Computed values

Formula	Space group	System	measured	Theory	Remark	Result
PbPdYb	No. 189	(10-10) surface, 20.3 Å thick film	-	HSE12s	-	calculated band gap 0.00 eV
TiHf2Se2Te4	-	two-dimensional crystal	-	DFT-HSE06	-	density of states within about 0.4 eV of the Fermi level 0.141 states/eV per atom
MnIn3Mg2S8	No. 166	gallium substitutional on magnesium (Ga_Mg), 1 in every 4 substituted	-	DFT-r2SCAN	-	density of states within about 0.4 eV of the Fermi level 0.128 states/eV per atom; spin polarisation near the Fermi level 99.91 %; net spin moment of the cell 9 μB; largest spin moment on one atom 4.375 μB
AlIn3Sc2N6	No. 10	lead substitutional on indium (Pb_In) (site 1 of 2), 1 in every 6 substituted	-	DFT-HSE06	doubtful: it includes the strain energy of another functional's geometry	substitution energy 2.66 eV
Lu2GeSiO7	No. 8	neutral oxygen monovacancy (V_O) (site 2 of 5), 33-site supercell	-	DD-RSH-CAM	-	calculated widest gap near the Fermi level 5.416 eV; calculated gap between filled and empty levels 5.416 eV
CuBSSe	No. 9	(010) surface, 14.4 Å thick film	-	DFT-HSE06	-	surface energy 0.29 J/m²
VSrO3	No. 11	(010) surface, 4.0 Å thick film	-	HLE17	-	magnetic moment 0.20 μB per atom
Mo2WV2	No. 166	-	-	DFT-PBEsol	-	lowest optical phonon at the zone centre (negative if imaginary) 179.9 cm⁻¹
Cd3LaMg2	No. 38	-	-	BLYP	-	density of states within about 0.4 eV of the Fermi level 0.620 states/eV per atom
NbTaO5	No. 11	-	-	DFT-r2SCAN	-	volume 13.9 Å³ per atom
AgOF	C2/m	(010) surface, 9.6 Å film	-	DFT-PBEsol	-	surface energy 0.09 J/m²
VNb2CN2	No. 6	oxygen substitutional on carbon (O_C) (site 1 of 2), 1 in every 4 substituted	-	DFT-r2SCAN	-	substitution energy -4.32 eV
SnNiPd	No. 189	-	-	DFT-PBEsol	-	density of states within about 0.2 eV of the Fermi level 0.307 states/eV per atom
ordered LiTaSe1.5S0.5	No. 156	chlorine substitutional on selenium (Cl_Se) (site 3 of 3), 1 in every 12 substituted	-	DFT (LDA)	doubtful: it includes the strain energy of another functional's geometry	substitution energy 1.01 eV
ScCaSe2	No. 129	-	-	DFT-PBEsol	-	elastic constant C33 155.3 GPa; elastic constant C44 28.43 GPa; Poisson's ratio (Hill average) 0.242; longitudinal speed of sound in a polycrystal 5.197 km/s; transverse speed of sound in a polycrystal 3.030 km/s; elastic Debye temperature 356.4 K
NiPtSr2O6	No. 148	(11-20) surface, 11.1 Å thick film	-	DFT (LDA)	-	work function 5.36 eV
UCoAs2	P4/nmm	-	net moment = 0.45 μB/atom (roughly)	DFT-r2SCAN	-	magnetic moment 0.63 μB per atom
In2AuBaGe	No. 107	neutral indium-on-gold antisite defect (In_Au), 25-site supercell	-	DFT-r2SCAN	-	density of states within about 0.4 eV of the Fermi level 0.295 states/eV per atom
Zn7S4Te3	R3m	neutral Zn vacancy (site 3 of 7), 42-atom cell	-	r2SCAN+rVV10	doubtful: the moment doesn't fit the electron count, so bands are partly filled on this k-mesh	net spin moment of the cell 0.793 μB; largest spin moment on one atom 0.154 μB
Ba2YO3F	P4/nmm	(100) surface, 4.3 Å film	-	DFT-r2SCAN	-	ionization energy 3.99 eV
Al4CuNi2	No. 160	(11-20) surface, 5.5 Å thick film	-	DFT-HSE06	doubtful: it includes the strain energy of another functional's geometry	surface energy 1.42 J/m²
La2PtAl3	R-3m	neutral N interstitial, 24-atom cell	-	DFT-HSE06	-	density of states within about 0.4 eV of the Fermi level 0.431 states/eV per atom
Ta2PdC	R-3m	neutral C vacancy, 28-atom cell, from the pure elements	-	PET-OMat-S (machine-learned potential)	-	formation energy 2.31 eV
CdSb2	No. 164	(0001) surface, 16.4 Å thick film	-	DFT-HSE06	-	calculated band gap 0.00 eV